DFT results

As measured, CdSnP2 (I-42d) has a band gap of 1.17 eV (chalcopyrite, direct, lowest interband transition A). HSE06 gives chalcopyrite cadmium tin phosphide a theoretical widest gap near the Fermi level of 1.169 eV and a theoretical gap between filled and empty levels of 1.169 eV. r²SCAN gives GaRh2La2 in Cmce, No. 64 a density of states within about 0.4 eV of the Fermi level of 0.737 states/eV per atom. r2SCAN+D3(BJ)-ATM+SOC gives the (100) surface of Zr3Nb2N5 in C2/m (9.2 Å film) a density of states within about 0.2 eV of the Fermi level of 0.443 states/eV per atom. HSE06 gives the point defect Se_P (8-fold site) in Pd4Zr3P4 in Immm, No. 71 (sublattice concentration 1/12) a substitution energy of 0.54 eV. HSE06 gives Ga7AlN5P3 in P3m1 a density of states within about 0.4 eV of the Fermi level of 0.026 states/eV per atom. r²SCAN predicts that Cd5S2Se2Te in Cm, No. 8 has a hole mass (harmonic mean over directions) of 0.308 m_e. PBEsol gives Hf4SbAs2P in P-6m2, No. 187 an elastic constant C33 of 212.6 GPa, an elastic constant C44 of 125.1 GPa, a Poisson's ratio (Hill average) of 0.279, a longitudinal speed of sound in a polycrystal of 4.592 km/s, a transverse speed of sound in a polycrystal of 2.543 km/s and an elastic Debye temperature of 311.9 K. r²SCAN predicts that the point defect Cd_Pd (site 2 of 2) in Pd3Ti in I4/mmm, No. 139 (sublattice concentration 1/24) has a density of states within about 0.4 eV of the Fermi level of 0.491 states/eV per atom. PBEsol+DMFT predicts that a (11-20) slab of Ni2CoV2Si4 in P3m1, No. 156 (slab thickness = 3.8 Å) has a largest lasting moment of a d shell in the paramagnet of 2.761 μB and a largest instantaneous moment of a d shell of 3.111 μB. PBEsol gives Co6ScGe4Si2 in P6/mmm, No. 191 a formation energy of -0.53 eV/atom. PET-OMat-S (machine-learned potential) gives NiPt2Ti3Ge3 in P3m1, No. 156 a shear modulus (Hill average) of 63.42 GPa, a Young's modulus (Hill average) of 166.2 GPa, an elastic constant C11 of 237.4 GPa, an elastic constant C12 of 106.3 GPa, an elastic constant C13 of 93.80 GPa and an elastic constant C33 of 253.5 GPa. TASK gives a (001) slab of Cr2ScTe4 in C2/m, No. 12 (slab thickness = 12.2 Å) a density of states within about 0.2 eV of the Fermi level of 0.383 states/eV per atom, a spin polarisation near the Fermi level of 73.16 % and a largest spin moment on one atom of 3.993 μB. optB86b-vdW predicts that the (110) surface of MoCu in P4/mmm (9.1 Å film) (remark: doubtful: it includes the strain energy of another functional's geometry) has a surface energy of 2.70 J/m2. HSE06 gives V10Si6C in P-31m, No. 162 a density of states within about 0.4 eV of the Fermi level of 0.481 states/eV per atom. optPBE-vdW predicts that Al2InP2As in Cm, No. 8 has a theoretical widest gap near the Fermi level of 1.621 eV and a theoretical gap between filled and empty levels of 1.621 eV. PBEsol gives a slab cut parallel to the (10-10) plane of FeMn3Hf2 (thickness: approx. 12 Å, indexing: ordered cell, substitution: Cr for outermost Mn) (remark: doubtful) a mean distance to the nearest neighbour of 2.455 Å, a height between the outermost atoms of 11.08 Å and a distance from a replaced site to the nearest atom of the rest of the film of 2.184 Å. LDA predicts that As substituting for Te (site 5 of 7) in Mg2CdHg4Te7 in Cm (1 in 21) has a theoretical gap between filled and empty levels of 0.000 eV. GAM predicts that the point defect Ba_Nb in niobium monoxide (NbO) in Pm-3m, No. 221 (sublattice concentration 1/12) has a density of states within about 0.4 eV of the Fermi level of 0.363 states/eV per atom. r2SCAN+D3(BJ)-ATM gives a neutral Pt vacancy in IrPt2S6 in C2/m (27-atom cell) a density of states within about 0.4 eV of the Fermi level of 0.387 states/eV per atom. MACE-MPA-0 (machine-learned potential) gives a (001) slab of Cu2Ti3O in P4_132, No. 213 (slab thickness = 5.0 Å) a surface energy of 1.92 J/m2. As measured, CdO (rock-salt, Fm-3m) has a density of 8.15 g/cm³. HSE06 gives cadmium(II) oxide (CdO) in P6_3/mmc, No. 194 a lattice constant a of 3.857 Å, a lattice constant c of 4.760 Å, a density of 6.954 g/cm³, a mean distance to the nearest neighbour of 2.227 Å and a shortest distance between two atoms of 2.227 Å. r²SCAN predicts that Pb substituting for Sn in Ba3MnSn2O9 in P-3m1 (1 in 4) has a net spin moment of the cell of 6.001 μB and a largest spin moment on one atom of 2.800 μB. BEEF-vdW predicts that the (100) surface of BaCaLa in P4/nmm (9.8 Å film) (remark: doubtful: it includes the strain energy of another functional's geometry) has a surface energy of 0.55 J/m2. HSE06@PBE predicts that a (100) slab of Ga5NP4 in Imm2, No. 44 (slab thickness = 3.7 Å) has a theoretical smallest direct gap of 3.018 eV. PBEsol predicts that the point defect v_Ge (q = 0) (site 1 of 2) in SnGe3Si6 in I-4m2, No. 119 (pure-element reservoirs, 30-atom supercell) has a formation energy of 3.37 eV. r²SCAN gives the (100) surface of LaSnSe in P4/nmm (8.4 Å film) a surface energy of 0.85 J/m2. r²SCAN gives a neutral Mg vacancy (site 3 of 3) in CaMg5Se6 in C2/m (36-atom cell) (remark: doubtful: the moment doesn't fit the electron count, so bands are partly filled on this k-mesh) a net spin moment of the cell of 0.769 μB and a largest spin moment on one atom of 0.098 μB. HSE06 predicts that the point defect Re_Ti in A15 IrTi3 (sublattice concentration 1/24) has a substitution energy of -0.75 eV. r²SCAN predicts that a (100) slab of Ir2LaMg4 in P4_2/mnm, No. 136 (slab thickness = 12.6 Å) has a surface energy of 1.37 J/m2. Experiment gives LaVO4 (P21/c) an optical gap of 3.4 eV (roughly, from a Tauc plot that assumes an indirect gap, at room temperature, by diffuse reflectance, on a polycrystal). HSE06 predicts that zircon-type lanthanum vanadate has a theoretical widest gap near the Fermi level of 4.584 eV and a theoretical gap between filled and empty levels of 4.584 eV. r2SCAN+D3(BJ) predicts that the point defect Ti_Y in gamma-YDS (sublattice concentration 1/8) has a net spin moment of the cell of 1 μB and a largest spin moment on one atom of 0.789 μB. r²SCAN gives a neutral H interstitial in Ca2PdIn in P4/mmm (32-atom cell) a largest shift of a host atom of 0.322 Å.